## C10H3Br2Cl2IN2 in P1, at 1 GPa
r2SCAN+rVV10 results
computed band gap: 3.17 eV

## N in C2/m, at 0.5 GPa
rev-vdW-DF2 results
computed band gap: 6.73 eV
experiment: N2 (Pa-3): optical gap 8.5 eV (film, 6 K, VUV absorption)